First-principles data

Formula  Symmetry  Case  Method  Remark  Result  experimental value
tetragonal TiIn3  I4/mmm, no. 139  -  HSE12s  -  average DOS within approximately ±0.2 eV of the Fermi level 0.377 states/eV per atom; Fermi-surface average of vF 6.175 10⁵ m/s; G_VRH 44.92 GPa; E_Hill 114.4 GPa; second-order elastic constant C11 137.9 GPa; second-order elastic constant C12 81.81 GPa  -
tetragonal PbTe2  I4/mcm, no. 140  -  r²SCAN  -  V/N 33.8 Å³ per atom  -
monoclinic YClBr2  C2/m, no. 12  +0.75% biaxial strain in the (001) plane  r²SCAN+D3(BJ)  -  V/N 34.2 Å³ per atom  -
trigonal BaMg2SbBi  P3m1, no. 156  -  DFT-LDA  -  min. optical phonon freq. at Γ (imag. as negative) 60.88 cm⁻¹  -
orthorhombic PtGaAl2  Cmcm, no. 63  -  GGA-PBEsol  -  θD^el 279.7 K  -
tetragonal ordered Mg0.25Cd0.75Te  I-42m, no. 121  -  evGW@r²SCAN  -  calculated band gap Eg 2.36 eV  -
triclinic Ba4BiP3O10  P1, no. 1  -  GGA-PBEsol  -  V/N 17.2 Å³ per atom  -
trigonal MgLuNi2P2  P-3m1, no. 164  on the lattice of MgLaNi2P2  r²SCAN  -  bulk resistivity × MFP, c direction 18.13 10⁻¹⁶ Ω m²  -
rhombohedral ZnAlAsTe  R3m, no. 160  -  r²SCAN  -  ΔHf -0.55 eV per atom  -
In3TaS4  I-43m  -  GGA-PBEsol  without LO-TO splitting  maximum zone-center phonon frequency (no LO-TO splitting) 423 cm⁻¹  -
rhombohedral Ge3Sn4  R3m, no. 160  -  r²SCAN  without LO-TO splitting  maximum zone-center phonon frequency (no LO-TO splitting) 253 cm⁻¹  -
VMo2S3Se3  P3m1  -  rVV10  -  bulk modulus B 46 GPa  -
tetragonal ordered BaCa2PSb0.5As0.5  I4mm, no. 107  -  r²SCAN  -  a-axis length 7.261 Å; cell parameter along the c axis 14.21 Å; D_calc 3.074 g/cc; mean nearest-neighbour (NN) spacing 2.893 Å  -
rhombohedral SrMg2Pd  R3m, no. 160  -  GGA-PBEsol  -  bulk modulus B 35 GPa  -
Li2PdH6  Fm-3m  -  GGA-PBEsol  -  V/N 7.8 Å³ per atom  -
hexagonal SiC  P-6m2, no. 187  at 4 GPa  GFN1-xTB (tight binding)  -  V/N 14.0 Å³ per atom  SiC (R3m) at ambient pressure: volume 10.36 Å³/atom (diffraction)
hexagonal BaAg2Sn3  P6/mmm, no. 191  -  GGA-PBEsol  -  bulk resistivity × MFP, c direction 13.11 10⁻¹⁶ Ω m²; isotropic Poisson ratio (VRH) 0.374; longitudinal wave speed cL in a polycrystal 3.169 km s⁻¹; polycrystalline transverse sound velocity 1.422 km s⁻¹; θD^el 160.9 K  -
Na2HgTe2  I4/mmm  -  r²SCAN+D3(BJ)  -  average electron effective mass 0.28 mₑ  -
hexagonal AgCuGa2O4  P-6m2, no. 187  -1.2% biaxial strain in the (0001) plane  PET-OMat-S (machine-learned potential)  -  elastic strain energy 2.870 meV per atom; mean in-plane stress (negative in compression) -3.301 GPa  -
monoclinic CsI2  C2/m, no. 12  -1% biaxial strain in the (100) plane  r²SCAN  -  maximum first-shell bond length around cesium 4.326 Å; relative change in the (100) interplanar spacing 0.638 %  -
tetragonal ordered MgAuAl0.5Ga0.5  P-4m2, no. 115  -  r²SCAN  -  average DOS within approximately ±0.4 eV of the Fermi level 0.367 states/eV per atom; Γ-point frequency of the computational cell's topmost phonon branch 288.1 cm⁻¹; E_mix (ref. MgAuGa and MgAuAl, both F-43m) -1.920 meV per atom  -
rhombohedral Cd3Hg2Zn2S7  R3m, no. 160  -  PET-OMat-S (machine-learned potential)  without LO-TO splitting  maximum zone-center phonon frequency (no LO-TO splitting) 309 cm⁻¹  -
Mg2Si  Fm-3m  +2% biaxial strain in the (111) plane, other dimensions held  TM  doubtful: the gap is so narrow that the bands may be crossed or inverted  calculated direct band gap 1.845 eV  unstrained Mg2Si (fluorite, Fm-3m): smallest direct gap 2.1 eV (Γ15 to Γ1 transition, from optical spectra)
tetragonal CsBe4P3  P4/mmm, no. 123  -1% uniaxial strain along [100]  MACE-MPA-0 (machine-learned potential)  -  elastic strain energy 0.716 meV per atom; uniaxial stress (tension positive) -1.361 GPa  -